## LaRhSi (No. 129)
DFT-r2SCAN results
computed band gap E$_{g}$: 0.00 eV
lab value: LaRhSi (cubic, P213): band gap = 0 eV (a metal, no gap)

## Li$_{4}$LaTe$_{3}$ (No. 166)
DFT-PBE results
total magnetic moment per atom: 0.00 μB/atom

## Ag$_{2}$GeS$_{3}$ (No. 36)
DFT-r2SCAN results
formation energy from the elements: -0.30 eV/atom
lab value: formation enthalpy = -198 kJ/mol (298 K, EMF)

## L12 ZrPt$_{3}$, compare: structure
DFT-PBEsol results
PBEsol band gap: 0.00 eV

## Hf6Zr2Co (Amm2)
DFT-r2SCAN results
mean atomic volume: 21.4 Å3/atom

## Tl$_{3}$InAs$_{2}$ (No. 2), spin-unpolarized
r2SCAN+rVV10 results
formation energy from the elements: -0.10 eV/atom

## Mn$_{4}$Fe$_{2}$Zn (No. 139)
DFT-r2SCAN results
formation energy from the elements: 0.05 eV/atom

## Cs2CuSb (Cmcm)
HSEsol results
formation energy from the elements: -0.39 eV/atom

## Rb$_{2}$CoPdF$_{6}$ (No. 225), transition: Curie
r2SCAN+U fit to orders, Monte Carlo results
Curie temperature from energy mapping: 358 K

## CsAsF6 (P3m1)
PBE0 results
formation energy from the elements: -2.57 eV/atom

## CeSi (No. 62)
DFT-r2SCAN results
mean atomic volume: 24.4 Å3/atom
lab value: volume = 24.42 Å³/atom (diffraction)

## Ag2ScAlO4 (C2/c)
DFT-PBE results
formation energy from the elements: -2.08 eV/atom

## Pt$_{2}$HfAl (No. 194)
DFT-PBE results
formation energy from the elements: -1.13 eV/atom

## MoO$_{3}$ (No. 63)
DD-r2SCANH with spin-orbit coupling results
DD-r2SCANH minimum direct gap minus fundamental gap: 0.00 eV

## MnNi$_{4}$Al (No. 63)
DFT-PBE results
total magnetic moment per atom: 0.74 μB/atom

## ordered BSe$_{0.25}$S$_{0.75}$ (No. 164)
DFT-r2SCAN results
D$_{calc}$: 2.94 g/cm3
E$_{hull}$ (compound itself excluded from the hull): 18 meV per atom
energy of cohesion: 4.92 eV/atom

## RbVO3 (Pbcm)
DFT-r2SCAN results
mean atomic volume: 17.2 Å3/atom
lab value: volume = 17.18 Å³/atom (diffraction)

## Zn$_{4}$Ni$_{2}$GeO$_{8}$ (No. 139)
DFT-PBEsol results
site magnetic moment (max.): 1.34 μB
saturation magnetisation μ_0M_s: 0.00 T
magnetic energy difference ΔE = E$_{other}$ − E$_{FM}$ (lowest-energy other order): -300 meV per magnetic atom

## MnGeO4 (I41md)
DFT-PBEsol results
site magnetic moment (max.): 2.27 μB
saturation magnetisation μ_0M_s: 0.00 T
magnetic energy difference ΔE = E$_{other}$ − E$_{FM}$ (lowest-energy other order): -59 meV per magnetic atom

## Ag2HgI4 (P-42m)
r2SCAN+D4 results
total magnetic moment per atom: 0.00 μB/atom

## Zr5Si2O4S4 (I4/mmm)
DFT-PBE results
total magnetic moment per atom: 0.00 μB/atom

## K$_{2}$Sr$_{2}$W$_{3}$O$_{12}$ (No. 5)
DFT-r2SCAN results
total magnetic moment per atom: 0.00 μB/atom

## Mg$_{3}$Rh (No. 2)
DFT-r2SCAN results
formation energy from the elements: -0.31 eV/atom

## beta-SbO$_{2}$ (No. 15)
DFT-HSE06 results
computed minimum vertical gap between the valence and conduction bands: 3.55 eV
bandgap calculated with spin–orbit coupling (SOC): 3.48 eV
lab value: SbO2 (phase not stated): optical gap = 2.95 eV (UV spectroscopy); SbO2 (Pna21): band gap = 3.26 eV (powder, UV-vis absorption at room temperature)